Cs1 Ge3 Pt1 (No. 107) by PET-OMat-S (machine-learned potential) (remark: without LO-TO splitting) -> top zone-centre optical mode 175 cm-1
Co1 Fe1 (No. 166) by MACE-MPA-0 (machine-learned potential) -> atomic volume 12 Å³/atom; vs experiment: Co1 Fe1 (Pm-3m): volume 11.66 Å³/atom (diffraction)
S5 Se3 Zn8 (No. 156) by GLLB-SC -> hole effective mass (harmonic mean over directions) 0.459 m_0
CsRbPb2Cl6 (P4/mmm) by DFT (PBEsol) -> atomic volume 35 Å³/atom
Mo1 N5 Nb2 Zr2 (No. 160) by r2SCAN+rVV10 (remark: doubtful: it includes the strain energy of another functional's geometry) -> ΔHf -1.4 eV atom⁻¹
Cs1 F3 Tl1 (No. 221) by DFT (PBEsol) -> density of electronic states g(E) within roughly 0.2 eV on either side of the Fermi level 0.191 states/eV per atom
CdCr2S4 thiospinel, +1% biaxial strain in the (001) plane, other dimensions held by PET-OMat-S (machine-learned potential) -> wavenumber of the lowest-lying optical phonon at the Brillouin zone centre (negative if imaginary) 81.26 cm-1
Ba2PbHfO6 (Fm-3m) by DFT (PBEsol) -> ΔHf -2.7 eV atom⁻¹
tausonite (SrTiO3) by DFT (PBE) -> G_VRH 108.8 GPa, Hill Young's modulus EH 268.8 GPa, elastic stiffness constant C11 313.0 GPa, elastic stiffness constant C12 97.71 GPa, elastic stiffness constant C44 109.5 GPa; vs experiment: shear modulus 116.78 GPa (perovskite, 298 K, Hill average of single-crystal elastic constants, ultrasonic pulse), Young's modulus 267 GPa, C11 311.6 GPa (cubic perovskite, single crystal, 295 K, resonant ultrasound spectroscopy), C12 105 GPa (cubic), C44 123.6 GPa (single crystal, 293 K, ultrasonic)
Ga2CS (R3m) by PBE+D3(BJ)+SOC -> electron band mass 0.32 m_0
Fe1 O3 Sc1 (No. 155) by PBEsol+U -> magnetic moment per atom 0.0 μ_B/atom
Ti2PtPdSi4 (Pm), at 5 GPa by MACE-MPA-0 (machine-learned potential) -> atomic volume 14 Å³/atom
N6 Nb5 (No. 193), +2% biaxial strain in the (11-20) plane by PET-MAD-S 1.6 (machine-learned potential) -> strain energy 13.81 meV atom⁻¹, half-trace of the in-plane stress tensor (compression negative) 9.720 GPa
B1 ScAs, -1% biaxial strain in the (001) plane by DFT (PBE) (remark: without LO-TO splitting) -> top zone-centre optical mode 248 cm-1
Ba3S2Se (P-6m2) by PET-MAD-S 1.6 (machine-learned potential) -> incompressibility 42 GPa
carobbiite (KF), +1.6% biaxial strain in the (001) plane by PBEsol+D3(BJ) -> strain energy 2.659 meV atom⁻¹, half-trace of the in-plane stress tensor (compression negative) 1.436 GPa